DFT results

With PBE, we obtain for ordered Hg0.5Cd0.5 (11-20) (space group R-3m, #166) (film thickness 3.5 Å) a theoretical band gap of 0.00 eV.
With PBE0@PBE, we obtain for Mg2SiGeO6 (space group Cm) a theoretical band gap of 6.02 eV.
With PBE+D4, we obtain for Li3Ag2 (110) (space group P4/mmm, #123) (film thickness 6.7 Å) a theoretical band gap of 0.00 eV.
Calculations on HfMoN2 (11-20) (space group P-6m2, #187) (film thickness 7.3 Å) with LDA yield a theoretical band gap of 0.00 eV.
Measurements on SnS1.25Se0.75 (alloy, P-3m1) find an optical gap of 1.71 eV (300 K, piezoreflectance). Calculations on Sn4Se3S5 (space group Cm) with B3LYP yield a theoretical band gap of 1.95 eV.
Calculations on ZnSn2O3 (space group Cm) with PBE yield a theoretical band gap of 1.15 eV.
With PBEsol, we obtain for ScInO3 (0001) (space group R-3, #148) (film thickness 4.8 Å) a theoretical band gap of 2.19 eV.
With PBEsol, we obtain for Ta5NbC6 (space group C2/m, #12) a theoretical band gap of 0.00 eV.